Computed values

Compound & Space group & Case & Method & Remark & Average volume per atom [Å³ per atom] & measured \\
\hline
C$_{22}$H$_{18}$O$_{2}$ & P-1 & at 2 GPa & CHGNet 0.3.0+D3(BJ) (machine-learned potential) & doubtful: it relaxed to a cell whose proportions differ from the given one's by over 8% & 8 & C22H18O2 (P-1) at ambient pressure: volume 9.35 Å³/atom (100 K, diffraction) \\
As1 K3 P2 & C2/c & -0.8% uniaxial strain along [100] & DFT (PBEsol) & - & 32 & - \\
Al4 O8 Si1 & C2/m & - & MACE-MPA-0 (machine-learned potential) & - & 10 & - \\
Fe1 Pd2 Rh1 & P4/mmm & spins parallel & DFT (PBEsol) & - & 14 & - \\
O2 Se1 & Pmc2$_{1}$ & - & MACE-MPA-0+D3(BJ) (machine-learned potential) & - & 15 & O2 Se1 (P42/mbc): volume 14.58 Å³/atom (139 K, diffraction) \\
Cd1 Cr2 O8 Si2 & P-3c1 & - & PBE+U & - & 14 & - \\
Cu4 Hf1 Si4 Ti2 & Imm2 & +1% biaxial strain in the (010) plane & DFT (PBEsol) & - & 14 & - \\
Al3 Ir4 Ti1 & P4/mmm & - & DFT (PBEsol) & - & 14 & - \\
C1 F4 & C2/c & at 8 GPa & PET-OMAD-S+D3(BJ) (machine-learned potential) & - & 9 & C1 F4 (C2/c) at ambient pressure: volume 13.32 Å³/atom (diffraction) \\
C18H12AuS12 & P-1 & - & r2SCAN+D3(BJ) & - & 13 & volume 12.71 Å³/atom (9 K, diffraction) \\
β-MoGe2 & I4/mmm & +0.8% uniaxial strain along [110] & TM & - & 15 & unstrained MoGe2 (Pnma): volume 15.65 Å³/atom (diffraction) \\
Hf3 Pt1 & Pm-3n & - & optPBE-vdW & - & 20 & - \\
Mo4 Ta3 & R3m & - & EAM (force field) & - & 17 & - \\
Ba1 Sb3 & P2$_{1}$/c & at 6 GPa & PET-OMat-S (machine-learned potential) & - & 30 & - \\
Au2 Ba1 S3 Se1 Si1 & C2 & C2 order with 40% unlike pairs & DFT (PBEsol) & - & 24 & - \\
Pt2CuAl & P2/m & +1% uniaxial strain along [001] & r2SCAN meta-GGA & - & 14 & - \\
BaSiSe3 & C2/m & - & HSE06 hybrid DFT & - & 29 & - \\
Fe1 La1 Si1 & P4/nmm & - & r2SCAN+SOC & - & 20 & - \\
O6 Sc1 Y3 & R-3 & - & PET-OMat-S (machine-learned potential) & - & 14 & - \\
NaCd2InS4 & I-42m & - & DFT (PBEsol) & - & 26 & - \\
O8 Sr3 Ta2 & R-3m & +1% uniaxial strain along [1-100] & DFT (PBEsol) & - & 16 & - \\
Cd6 S1 Te5 & P3m1 & - & PET-MAD-S 1.6 (machine-learned potential) & - & 33 & - \\
Ca1 Pb1 Te2 & P4/mmm & - & TPSS & - & 34 & - \\
C2 Cr2 Mo1 Ta1 & Pm & - & r2SCAN meta-GGA & - & 11 & - \\